Calculated properties

LaRh2Ga2 (space group P4/nmm) by PBEsol -> density of states within about 0.2 eV of the Fermi level 0.517 states/eV per atom, shear modulus (Hill average) 32.22 GPa, Young's modulus (Hill average) 89.24 GPa, elastic constant C11 177.6 GPa, elastic constant C12 93.95 GPa, elastic constant C13 110.3 GPa
PtTi4Al5 (space group P4/m), -1.2% uniaxial strain along [001] by r2SCAN-L -> volume 15.7 Å³/atom
Li3BiS4 (space group I4/mmm) by r2SCAN -> formation energy -0.78 eV/atom
Hf2ZrS4Te2 (space group P3m1) by vdW-DF3-opt1 -> formation energy -1.44 eV/atom
BaAl2Ga2O7 (space group P63/m) by r2SCAN -> computed smallest direct gap 4.737 eV
Ta5Nb4 (space group Fmmm), -1.5% uniaxial strain along [010] by optB88-vdW -> density of states within about 0.2 eV of the Fermi level 1.427 states/eV per atom
Mn3Co4Pb (space group P4/mmm) by SOGGA -> volume 12.3 Å³/atom
ScVCu4Ga2 (space group P4/mmm) by rMS-RPBEl (remark: not the ground state; doubtful: it includes the strain energy of another functional's geometry) -> formation energy -0.12 eV/atom
Sn2GeTeSe3 (space group P1), P1 order with 46% unlike pairs by LDA -> density of states within about 0.4 eV of the Fermi level 0.352 states/eV per atom
Sc4C3 (space group I-43d), +0.5% biaxial strain in the (001) plane by PBEsol -> energy relative to the unstrained cell 0.473 meV/atom, mean in-plane stress, positive in tension 1.293 GPa
Li2Cd2PSb (space group R3m) by PET-OMat-S (machine-learned potential) -> volume 22.3 Å³/atom
ZrSiS (space group P4/nmm) by PBEsol -> volume 16.6 Å³/atom; vs experiment: volume = 16.86 Å³/atom (diffraction)
Ca3Al3Ge2NbO14 (space group P321), on the lattice of Ca3Al3Si2NbO14 by DD-RSH-CAM -> computed smallest direct gap 7.517 eV
Cd6S5Se (space group R3m), at 0.5 GPa by BLYP+D3(BJ) -> hole mass (harmonic mean over directions) 0.377 m_e
zircon-type ScVO4 (space group I41/amd), +3% biaxial strain in the (110) plane by HSE06 -> volume 12.0 Å³/atom; vs experiment: unstrained ScVO4 (I41/amd): volume = 11.79 Å³/atom (296 K, diffraction)
PdNi2InSb (space group P3m1), +1% biaxial strain in the (0001) plane by HSE06 -> volume 16.5 Å³/atom
V3PtB4 (space group Pmmm), +3% biaxial strain in the (001) plane, other dimensions held by r2SCAN -> mean distance to the nearest neighbour 2.021 Å, shortest distance from Pt to its first shell of neighbours 2.276 Å, longest distance from Pt to its first shell of neighbours 2.276 Å
Rb2Ag2SnSe4 (space group C222) by HSE06 -> density 4.628 g/cm³, mean distance to the nearest neighbour 2.827 Å, lattice constant a 6.543 Å, lattice constant b 13.88 Å, lattice constant c 6.489 Å, mean distance from the Sn site to its 4 nearest neighbours 2.538 Å
Ni3In2Te2 (space group C2/m), +1.5% biaxial strain in the (100) plane, other dimensions held by PET-OMAD-S (machine-learned potential) -> energy relative to the unstrained cell 4.814 meV/atom, mean in-plane stress, positive in tension 2.605 GPa
Sn3C6Si5 (space group R3m) by r2SCAN -> computed band gap 0.00 eV
VSn2TaTe7Se (space group Pm) by r2SCAN+rVV10 -> reflectance at 589 nm 40.49 %, refractive index at 589 nm 2.841, extinction coefficient at 589 nm 2.084, refractive index at 193 nm 1.289, extinction coefficient at 193 nm 2.099
CoNi3Se4 (space group P-43m), -1.5% biaxial strain in the (110) plane by PBEsol -> volume 17.4 Å³/atom
AgCo4NiGa2 (space group R-3m) by r2SCAN -> formation energy 0.10 eV/atom
LaLuAsBi (space group R3m) by PBEsol -> computed band gap 0.00 eV